Computed values

[PBE+D3] InGa₂N₃ (indium gallium nitride) (No. 44): heat of formation = -0.34 eV/atom
[AM05] Cs₂AgTaS₄ (cesium silver tantalum sulfide) (No. 70), +3% uniaxial strain along [100]: calculated lowest direct band-gap energy E_dir = 2.759 eV
[r2SCAN meta-GGA] NiCoSi2 (P4/mmm) (remark: doubtful: it includes the strain energy of another functional's geometry): heat of formation = -0.28 eV/atom
[DFT (PBEsol)] MgZn5O6 (R3), -2% biaxial strain in the (0001) plane: hole effective mass (harmonic mean over directions) = 0.581 m₀, strain-induced change in total energy = 6.602 meV atom⁻¹, mean in-plane normal stress in the tension-positive convention = -4.333 GPa
[PW91] Zr2Ti2Si3Ge (Pm), +1.2% biaxial strain in the (100) plane: average DOS within approximately ±0.2 eV of the Fermi level = 0.379 states/eV per atom
[DFT-LDA] ordered Sn₀.₅Ge₀.₅ (No. 186), +0.8% uniaxial strain along [11-20]: strain-induced change in total energy = 0.543 meV atom⁻¹, uniaxial stress (+ tensile, − compressive) = 0.791 GPa
[r2SCAN meta-GGA] ordered In₀.₅Ga₀.₅N (No. 33): calculated Eg = 0.98 eV [measured: In0.5Ga0.5N (alloy, wurtzite, P63mc): band gap = 1.75 eV (film, 295 K, optical absorption)]
[r2SCAN meta-GGA] intermetallic TaW (No. 65), -4.5% uniaxial strain along [010] (remark: without LO-TO splitting): highest optical phonon frequency at Γ = 196 1/cm
[DFT (PBEsol)] spherocobaltite (cobalt(II) carbonate), -1.5% uniaxial strain along [0001]: largest single-site spin moment (m_max) = 2.497 μ_B
[DFT-LDA] Ge₂SiC (No. 156): average DOS within approximately ±0.2 eV of the Fermi level = 0.283 states/eV per atom
[DFT (PBE)] FeCoNi₂Si₈ (iron cobalt nickel silicide) (No. 8): ρ = 4.854 g cm⁻³, mean nearest-neighbor separation = 2.310 Å, lattice parameter a = 12.63 Å, b = 3.812 Å, c-axis lattice parameter = 6.595 Å, conventional unit-cell parameter β = 100.1 degrees
[PET-OMat-S+D3(BJ) (machine-learned potential)] Ti₂Ni₂GaP (titanium nickel gallium phosphide) (No. 160): minimum optical phonon frequency ω_min at the Γ point (imaginary modes negative) = 139.4 1/cm